1. zinc blende CdTe (F-43m): GLLB-SC directional harmonic mean hole mass ⟨1/mh*⟩⁻¹ 0.198 m_e; vs experiment: hole mass = 0.63 m_e (zincblende, 300 K)
2. NaCl-type MgSe: DFT (PBEsol) bulk modulus B0 65 GPa; vs experiment: bulk modulus = 62.8 GPa (powder, energy-dispersive X-ray diffraction under pressure)
3. cubic ReO3, at 20 GPa: DFT (PBEsol) cell volume per atom 12.5 Å3/atom; vs experiment: ReO3 (Pm-3m) at ambient pressure: volume = 13.02 Å³/atom (diffraction)
4. cristobalite-type BPO4, at 4.5 GPa: PBE+D3(BJ) electron band mass 0.64 m_e
5. B1 In3 P4 (P-43m): DFT (PBEsol) isotropic aggregate VP 5.398 km s⁻¹, transverse elastic wave velocity in the polycrystal 2.954 km s⁻¹, Debye temperature (elastic) 354.5 K
6. wurtzite ZnS (P63mc), -0.75% (0001) biaxial strain: PBE0@PBE computed minimum direct band gap 4.231 eV; vs experiment: unstrained ZnS (2H, P63mc): band gap = 3.91 eV (2 K, gap at Gamma)
7. Ge1 In2 Mg1 N4 (I-4): vdW-DF-cx cell volume per atom 14.0 Å3/atom
8. Al2 Cu1 Rh1 (P4/mmm): DFT (PBEsol) cell volume per atom 13.0 Å3/atom
9. B1 Ge1 Li1 O4 (I-4): DFT (LDA) cell volume per atom 9.7 Å3/atom; vs experiment: volume = 9.99 Å³/atom (diffraction)
10. Ge2 W1 Zr1 (P-6m2): r²SCAN+rVV10 E_f 0.01 eV/atom
11. L12 YIn3, +1.5% (001) biaxial strain: DFT (r2SCAN) ρλ figure of merit for basal-plane transport 12.73 10⁻¹⁶ Ω m², ρ × λ parallel to the c axis 10.69 10⁻¹⁶ Ω m², strain energy Es 4.387 meV per atom, half-trace of the in-plane stress tensor (compression negative) 1.779 GPa
12. hcp Ag (P63/mmc): DFT (PBEsol) (remark: without LO-TO splitting) top zone-centre optical mode 172 cm^-1
13. N3 Rb1 (P4/mmm), at 8 GPa: DFT (PBEsol) cell volume per atom 15.2 Å3/atom
14. B1 ScS: PET-OMAD-S (machine-learned potential) cell volume per atom 17.0 Å3/atom; vs experiment: volume = 17.23 Å³/atom (diffraction)
15. B1 HfC, at 4 GPa: DFT (PBEsol) cell parameter a 4.583 Å, calculated density 13.14 g/cm3, average nearest-neighbor distance 2.291 Å, shortest Hf–neighbor distance in the first coordination shell 2.291 Å, maximum distance from Hf to its first-shell neighbors 2.291 Å, ΔV/V -1.549 %; vs experiment: HfC (Fm-3m) at ambient pressure: a = 4.64 Å; HfC (face-centred cubic, Fm-3m) at ambient pressure: density = 12.7 g/cm³ (theoretical density)
16. CdSnSe2 (P-4m2): WC cell volume per atom 32.3 Å3/atom
17. C2 V1 W1 Zr1 (R3m): DFT (PBEsol) intrinsic resistivity at 300 K 21.2 micro-ohm cm
18. CsCl-type ZrRu, at 2 GPa: PET-OMat-S (machine-learned potential) cell volume per atom 17.3 Å3/atom; vs experiment: ZrRu (Pm-3m) at ambient pressure: volume = 17.21 Å³/atom (diffraction)
19. ordered Sn0.25Si0.75 (Fmm2), -0.5% (001) biaxial strain: MACE-MPA-0 (machine-learned potential) strain energy Es 0.365 meV per atom, half-trace of the in-plane stress tensor (compression negative) -0.467 GPa
20. InGa3Sb4 (P-43m): DFT (PBEsol) calculated density 5.598 g/cm3, average nearest-neighbor distance 2.679 Å, cell parameter a 6.219 Å, mean bond length at the Ga site for 4-fold coordination 2.665 Å, mean bond length at the In site for 4-fold coordination 2.781 Å
21. Ca1 Cd2 P2 (P-3m1): PET-OMAD-S (machine-learned potential) cell volume per atom 21.6 Å3/atom; vs experiment: volume = 22.28 Å³/atom (diffraction)
22. HfSnO4 (I41md): DFT (PBEsol) electron band mass 0.32 m_e
23. Al1 B1 P2 (P-4m2): PET-OMAD-S (machine-learned potential) polycrystalline shear modulus in the Voigt-Reuss-Hill approximation 60.67 GPa, isotropic Young's modulus in the Voigt–Reuss–Hill (VRH) scheme 154.0 GPa, C11 193.1 GPa, C12 44.92 GPa, C13 79.10 GPa, C33 216.8 GPa
24. zinc blende AlP (F-43m): DFT (PBEsol) cell volume per atom 20.5 Å3/atom